CuMnO2 (space group P-1), -2% uniaxial strain along [100] | SevenNet-0 (machine-learned potential) | energy relative to the unstrained cell 2.094 meV/atom | uniaxial stress, positive in tension -2.884 GPa
Pd2USi2 (space group No. 139) | HSE | volume 17 Å³ per atom; vs experimental value: volume 17.67 Å³/atom (diffraction)
36H-SiC, biaxial ε_∥ = -2.25%, (0001) plane | GGA-PBEsol | volume 10 Å³ per atom; vs experimental value: unstrained SiC (P3m1): volume 10.33 Å³/atom (diffraction)
Mo2Ti2HfN5 (space group No. 160) | SevenNet-l3i5 (machine-learned potential) | elastic constant C44 26.21 GPa | Poisson's ratio (Hill average) 0.434 | longitudinal speed of sound in a polycrystal 6.263 km/s | transverse speed of sound in a polycrystal 2.133 km/s | elastic Debye temperature 330.6 K